compound; space group; case; method; remark; volume per atom [Å3/atom]; lab value
zinc-blende CdSe; F-43m, No. 216; -; AM05; -; 28.7; CdSe (P63mc): volume = 28.05 Å³/atom (diffraction)
trigonal Cu3O; P-31m, No. 162; -; HSE06; -; 11.0; -
trigonal Ti3Sn2S5Se5; P3m1, No. 156; at a pressure of 8 GPa; rVV10; -; 19.8; -
cubic InZn; Fd-3m, No. 227; -; TM; -; 20.1; -
alpha-Bi2O3; P21/c; +1.6% biaxial strain in the (001) plane; CHGNet 0.3.0+D3(BJ) (machine-learned potential); doubtful: it relaxed to a cell whose proportions differ from the given one's by over 8%; 16.4; unstrained Bi2O3 (P21/c): volume = 16.47 Å³/atom (diffraction)
trigonal Ga3AlN3As; P3m1, No. 156; -; MACE-MPA-0 (machine-learned potential); -; 14.0; -
monoclinic Mg2La2Ag2Si3Ge; C2, No. 5; -; PBEsol; -; 20.0; -
orthorhombic NaNbS3; Amm2, No. 38; -; PET-OMAD-S (machine-learned potential); -; 22.3; -
tetragonal NbCu2Al3; P4/mmm, No. 123; -; TM; -; 14.0; -
orthorhombic NbW3; Immm, No. 71; at a pressure of 6 GPa; r2SCAN; -; 16.0; -
rhombohedral Sn4SSe3; R-3m, No. 166; under uniaxial strain of -1.2% in the [1-100] direction; HSE06; -; 26.3; -
orthorhombic Au5Ag; Cmmm, No. 65; under uniaxial strain of +0.5% in the [010] direction; BEEF-vdW; -; 18.6; -
tetragonal WRu2Zn; P4/mmm, No. 123; -; optB86b-vdW; -; 14.1; -
orthorhombic SrCdCu4O6; Pmm2, No. 25; -; r2SCAN; -; 12.5; -
tetragonal Ti3Zn2Ga; P4/mmm, No. 123; -; r2SCAN; -; 15.3; -
monoclinic Zn3AsBr3; Pm, No. 6; -; OFR2; -; 26.5; -
As4Te4SeS; P2/m; -; rVV10; -; 27.4; -
cubic RuPdP; F-43m, No. 216; -; PBEsol; -; 14.1; -
AgCuAl2Se4; I-42m; -; PBEsol+D3(BJ); -; 22.0; -
orthorhombic Na3HF2; Immm, No. 71; under uniaxial strain of -1.6% in the [001] direction; SevenNet-0 (machine-learned potential); -; 13.1; -
omega-phase Nb; -; under uniaxial strain of +3% in the [1-100] direction; HSEsol; -; 18.0; unstrained Nb (Im-3m): volume = 17.98 Å³/atom (diffraction)
LaPt2ZnAg; F222; -; PBEsol; -; 19.5; -
tetragonal Sr4GeS5; I4, No. 79; -; TM; doubtful: the cell isn't fully relaxed; 26.2; -
cubic HfAuAl; F-43m, No. 216; biaxially strained by +1% in the (001) plane; LDA; -; 19.8; -